First-principles data

Formula & Symmetry & Case & Functional & Remark & Result & measured \\
\hline
rock salt ZnO with Be on 16.7% of the cation sites & - & stress-free, one quasi-random Zn40Be8O48 cell & r2SCAN & not checked against measurements & a-axis length 4.254 Å & - \\
yttrium-doped HfO$_2$ in the polar Pca2_1 phase, Y on 6.25% of cation sites with compensating V_O on 1.56% of O sites & - & (111) film, in-plane biaxial strain +2%, a single quasi-random Hf$_{30}$Y$_2$O$_{63}$ configuration & r2SCAN & not checked against measurements & a-axis length 5.305 Å; lattice parameter b 5.090 Å; unit-cell parameter c 5.121 Å & - \\
polar orthorhombic (Pca21) ZrO2 with Ce on 6.25% of the cation sites & - & (111) film at -2% biaxial strain, one quasi-random Zr30Ce2O64 cell & PBEsol & not checked against measurements & a-axis length 5.222 Å; lattice parameter b 5.048 Å; unit-cell parameter c 5.075 Å & - \\
Al,Y-codoped polar orthorhombic (Pca2_1) Hf$_{0.5}$Zr$_{0.5}$O$_2$ with Al on 6.25% and Y on 6.25% of the cation sites and compensating vacancies on 3.12% of the O sites & - & fully relaxed Hf$_{14}$Zr$_{14}$Al$_2$Y$_2$O$_{62}$ supercell, one special quasi-random structure & LDA & not checked against measurements & a-axis length 5.175 Å; lattice parameter b 5.006 Å; unit-cell parameter c 5.014 Å & - \\
La3B2N4 & Immm & axes a < b < c & r2SCAN & - & unit cell dimension a 3.632 Å; b 6.421 Å; c-axis length 11.000 Å & - \\
wurtzite GaN with 4.17% Be and 4.17% Sn on the cation sublattice & - & fully relaxed Ga$_{44}$Be$_2$Sn$_2$N$_{48}$ supercell, one special quasi-random structure & r²SCAN+rVV10 & not checked against measurements & a-axis length 3.176 Å; unit-cell parameter c 5.171 Å & - \\
magnesium-doped HfO$_2$ in the polar Pca2_1 phase, Mg on 3.12% of cation sites with compensating V_O on 1.56% of O sites & - & (001) film, in-plane biaxial strain +1%, a single quasi-random Hf$_{31}$MgO$_{63}$ configuration & r2SCAN & not checked against measurements & a-axis length 5.291 Å; lattice parameter b 5.078 Å; unit-cell parameter c 5.042 Å & - \\
indium-doped HfO$_2$ in the polar Pca2_1 phase, In on 18.8% of cation sites with compensating V_O on 4.69% of O sites & - & fully relaxed Hf$_{26}$In$_6$O$_{61}$ supercell, one special quasi-random structure & PBEsol & not checked against measurements & a-axis length 5.202 Å; lattice parameter b 5.061 Å; unit-cell parameter c 5.091 Å & - \\
wurtzite Ga0.75Sc0.25N with La on 8.33% of the cation sites & - & stress-free, one quasi-random Ga32Sc12La4N48 cell & LDA & not checked against measurements & a-axis length 3.310 Å; unit-cell parameter c 5.190 Å & - \\
w-GaN:Y with Y at 33.3% of cation sites & - & (0001) film, in-plane biaxial strain +3%, a single quasi-random Ga$_{32}$Y$_{16}$N$_{48}$ configuration & r²SCAN+rVV10 & not checked against measurements & a-axis length 3.499 Å; unit-cell parameter c 5.131 Å & - \\
180° domain wall on the (10$\bar{1}$0) plane in wurtzite Zn$_{0.917}$Ca$_{0.083}$O & - & zigzag inversion domain wall IDB*, one random distribution of the alloying elements, 216 sites in the model & r²SCAN+rVV10 & - & lattice parameter a of a single domain 3.269 Å; single-domain lattice parameter c 5.218 Å & - \\
Ca-doped Al$_{0.67}$Sc$_{0.33}$N in the planar-constrained layered hexagonal phase (18.8% cation substitution, compensating vacancies at 6.25% of N sites) & - & fully relaxed Al$_{23}$Sc$_{16}$Ca$_9$N$_{45}$ supercell, one special quasi-random structure & r2SCAN & not checked against measurements & a-axis length 3.565 Å; unit-cell parameter c 4.466 Å & - \\
IrCuB & Fdd2 & c < a < b setting & r2SCAN & - & unit cell dimension a 8.679 Å; b 9.939 Å; c-axis length 6.505 Å & a = 8.728, b = 9.963, c = 6.483 Å (diffraction, on the paper's own axes) \\
Ruddlesden-Popper-type Sr$_5$Ti$_4$O$_{13}$ & - & (001) film at -0.5% biaxial strain, space group Ccce, the ideal Ruddlesden-Popper cell's axes a ≤ b & r²SCAN+rVV10 & not checked against measurements & unit-cell dimension a 3.873 Å; b 3.873 Å; c-axis length 36.016 Å; volume per f.u. 270.17 Å3; average M–X–M angle between connected octahedra 175.9 ° & - \\
rocksalt-structured AlN with 4.17% of its cation sites taken by Zn and 2.08% by V & - & fully relaxed Al$_{45}$Zn$_2$VN$_{48}$ supercell, one special quasi-random structure & PBEsol & not checked against measurements & a-axis length 4.060 Å & - \\
HgIn & R$\bar{3}$m & - & RPBE & - & hexagonal lattice constant a 3.751 Å; lattice parameter c (hexagonal setting) 14.447 Å & - \\